{"compound": "MnCr2S4(100)", "space_group": "C2/m", "method": "r²SCAN", "surface energy σ [J m-2]": 0.95}
{"compound": "MgB4", "space_group": "Pnma", "method": "LDA", "bulk elastic modulus [GPa]": 170}
{"compound": "Hg2ZnTe3", "space_group": "Cc", "method": "r²SCAN", "ρ [g/cm^3]": 7.14, "energy relative to the most stable decomposition products [meV per atom]": 6, "cohesive energy of the solid [eV per atom]": 1.85}
{"compound": "YCuAs2", "space_group": "P4/nmm", "method": "linear response in PBEsol", "electron-phonon coupling strength": 0.38}
{"compound": "bixbyite In2O3", "space_group": "Ia-3", "method": "r²SCAN", "DOS effective mass of electrons mde [mₑ]": 0.21, "density of states effective mass of holes mdh [mₑ]": 14.82, "minimum interband spacing to the next-higher band over near-edge electron states [eV]": 4.11, "lightest principal electron mass [mₑ]": 0.21, "heaviest principal electron mass [mₑ]": 0.21, "energy separation between the CBM and the opposite-spin conduction band edge [eV]": 0.00, "observed": "electron mass = 0.3 m_e (cubic)"}
{"compound": "DyTiO3Cl", "space_group": "C2/m", "method": "HSE06", "remark": "4f levels left out", "calculated energy gap [eV]": 4.94}
{"compound": "Th2In", "space_group": "I4/mcm", "system": "(201) surface", "method": "r²SCAN", "WF [eV]": 3.37}
{"compound": "Rb2AgRhCl6", "space_group": "P-3m1", "method": "r2SCAN+rVV10 with independent particles and HSE06's gap, where absorption reaches 1 per μm", "remark": "by direct transitions alone, 0.25 eV above the indirect gap", "photon energy at α = 1 × 10⁴ cm⁻¹ [eV]": 3.02}
{"compound": "defect chalcopyrite HgIn2Te4", "method": "HSE06", "calculated smallest direct band-gap energy Eg,dir [eV]": 1.29, "observed": "band gap = 0.86 eV"}
{"compound": "Mg4Ag5In", "space_group": "P4/mmm", "method": "linear response in r2SCAN", "electron-phonon coupling strength": 0.32}
{"compound": "Ga3O3(AsO4)", "space_group": "R3m", "system": "(11-20) face", "method": "r²SCAN", "surface energy σ [J m-2]": 1.71}
{"compound": "CsNdZnTe3", "space_group": "Cmcm", "method": "r2SCAN+rVV10", "shear elastic modulus [GPa]": 12.5, "Young's modulus (Y) [GPa]": 31.4}
{"compound": "LuAlSi", "space_group": "Cmcm", "method": "r²SCAN", "total magnetic moment per atom [μB per atom]": 0.00}
{"compound": "CdIn4P4S", "space_group": "R3m", "system": "temperature: 300, grain: 20, mass of: Cd, mass: 24.0", "method": "Boltzmann equation in r2SCAN+rVV10, with Cd's mass set to 24", "relative coherence contribution to the lattice thermal conductivity at 300 K (BTE, r2SCAN, one element's mass changed) [%]": 0.41, "Γ_4ph/Γ_total of heat-carrying phonons at 300 K (r2SCAN, BTE, mass of one element changed) [%]": 18.7, "phonon mean free path at 50% cumulative lattice thermal conductivity at 300 K (BTE, r2SCAN, one element's mass changed) [nm]": 258.9, "r2SCAN phonon thermal conductivity in the a direction at 300 K from Boltzmann transport theory with one element's mass artificially altered [W m-1 K-1]": 27.33, "phonon thermal conductivity along the b axis at T = 300 K from r²SCAN Boltzmann transport calculations with the mass of one atomic species modified [W m-1 K-1]": 27.33, "κL along c at 300 K (r2SCAN BTE, mass of one atomic species changed) [W m-1 K-1]": 14.84}
{"compound": "beta-CoGa", "method": "r2SCAN+DMFT at 600 K with a fixed double counting, paramagnetic, from the conductivity under 0.5 eV", "plasma energy from the DMFT conductivity integrated up to 0.5 eV [eV]": 4.04}
{"compound": "Ca3Bi2O(150)", "space_group": "Cmcm", "method": "r2SCAN+rVV10", "WF [eV]": 3.80}
{"compound": "CaPtGe", "space_group": "Pnma", "method": "r²SCAN", "spectral bandwidth of optical hyperbolicity [eV]": 0.00, "metric chroma (C*)": 19, "L* value": 76, "a* value": 1, "CIELAB yellow-blue coordinate b*": 19, "minimum plasma energy over polarizations [eV]": 3.28}
{"compound": "powellite (CaMoO4)", "system": "temperature: 300", "method": "HSE06", "largest eigenvalue of the κl tensor at 300 K (HSE06 + BTE) [W m-1 K-1]": 3.01, "direction-averaged LTC in the isotopically pure limit at 300 K (phonon BTE at the HSE06 level) [W m-1 K-1]": 2.94, "4ph share of the total scattering rate of heat-carrying phonons at 300 K (HSE06 phonon BTE) [%]": 7.5, "cutoff MFP giving half of the total lattice thermal conductivity at 300 K by the BTE with the HSE06 hybrid functional [nm]": 9.3, "aa component of the lattice thermal conductivity tensor at 300 K (phonon Boltzmann equation, DFT-HSE06) [W m-1 K-1]": 3.01, "lattice thermal conductivity along the b axis at 300 K from the Boltzmann transport equation with HSE06 [W m-1 K-1]": 3.01, "observed": "thermal conductivity = 3.95 W/(m K) (in the basal plane, 295 K, quoted from Flournoy and Brixner 1965)"}
{"compound": "brannerite-type ZnV2O6", "space_group": "C2/m", "method": "r²SCAN", "ρ [g/cm^3]": 4.39, "energy relative to the most stable decomposition products [meV per atom]": 0, "cohesive energy of the solid [eV per atom]": 5.40, "observed": "ZnV2O6 (C2): density = 4.38 g/cm³ (single crystal, X-ray density)"}
{"compound": "AsSeS", "space_group": "P2_1/c", "method": "r2SCAN+D4", "ρ [g/cm^3]": 4.07, "energy relative to the most stable decomposition products [meV per atom]": 46}
{"compound": "Cu2ZnIn2S5", "space_group": "Cm", "method": "HSE06", "calculated energy gap [eV]": 1.17}
{"compound": "stannite Cu2CdSiTe4", "space_group": "I-42m", "method": "HSE06", "HSE06 maximum zone-center phonon frequency without the non-analytical term correction [cm-1]": 368, "HSE06 integrated intensity of the strongest infrared band [km/mol per formula unit]": 389, "ΣI_IR/V (all modes, HSE06) [km/mol per Å³]": 4.23, "fraction of the total IR intensity in the strongest line (HSE06) [%]": 41, "position of the strongest IR peak (HSE06) [cm-1]": 336}
{"compound": "Ba4ZrNb9O18", "space_group": "I4/mmm", "method": "r2SCAN, from the Fermi surface", "mean plasma energy ħω_p [eV]": 2.61}
{"compound": "LiAlTe2", "space_group": "I-42d", "method": "evGW0", "calculated energy gap [eV]": 3.93}
{"compound": "wurtzite BeTe", "method": "HSE06+D3", "calculated smallest direct band-gap energy Eg,dir [eV]": 3.67, "ρ [g/cm^3]": 5.34, "energy relative to the most stable decomposition products [meV per atom]": 7, "observed": "BeTe (F-43m): density = 5.09 g/cm³; BeTe (zinc blende, F-43m): smallest direct gap = 4.1 eV (300 K, optical reflection)"}
{"compound": "Cu2BeSiTe4", "space_group": "I-4", "method": "r²SCAN", "formation energy from the elements [eV per atom]": -0.21}
{"compound": "In2AlP3(100)", "space_group": "I-4m2", "method": "r²SCAN", "surface energy σ [J m-2]": 0.81}
{"compound": "La2Ru3Ge5", "space_group": "Ibam", "method": "r²SCAN", "average volume per atom [Å^3/atom]": 18.7}
{"compound": "Y2Ti2O7", "space_group": "P2_1/c", "method": "HSE06", "calculated smallest direct band-gap energy Eg,dir [eV]": 5.66}
{"compound": "purple plague (AuAl2)", "space_group": "Fm-3m", "method": "r²SCAN", "total magnetic moment per atom [μB per atom]": 0.00}
{"compound": "BaLaRh4", "space_group": "F-43m", "system": "(331) surface", "method": "r²SCAN", "surface energy σ [J m-2]": 1.28}
{"compound": "ZnAlSbTe", "space_group": "R3m", "method": "HSEsol", "remark": "without LO-TO splitting", "highest Γ-point phonon frequency [cm-1]": 330}